Computed values

We ran LDA on NbVS4 (P-6m2) and found that its net magnetization is 0.07 μ_B/atom.
We ran LDA on Co3Ag3Sn2 (#99) (at 10 GPa) and found that its net magnetization is 0.14 μ_B/atom.
We ran rSCAN on FePtMn2 (#216) and found that its net magnetization is 2.67 μ_B/atom.
We ran PBEsol on olivine ferric phosphate (#62) (remark: not the ground state) and found that its net magnetization is 0.78 μ_B/atom.
When Li2CrMnO4 (#15) is calculated with r²SCAN, the net magnetization is 0.00 μ_B/atom.
We ran PBE+U on LiCoSbO4 (#74) and found that its net magnetization is 0.00 μ_B/atom.
When Fe3Co7 (#38) (+2% biaxial strain in the (001) plane) is calculated with PBEsol, the net magnetization is 1.82 μ_B/atom.
When Ba2HfRuO6 (Fm-3m) (+1.5% uniaxial strain along [001], other dimensions held) is calculated with PBEsol, the net magnetization is 0.20 μ_B/atom.
When PdCo5 (#187) is calculated with PBE, the net magnetization is 1.45 μ_B/atom.
When LaMnSi2 (#63) is calculated with PBEsol, the net magnetization is 0.46 μ_B/atom. As measured, LaMnSi2 (Cmcm) has a saturation moment per atom of 0.45 μB (powder, 4.2 K, magnetisation extrapolated to infinite field).
When Pd2CoNi (#156) is calculated with AM05, the net magnetization is 0.79 μ_B/atom.
We ran WC on a sheet of SnVS2Se2 and found that its net magnetization is 0.09 μ_B/atom.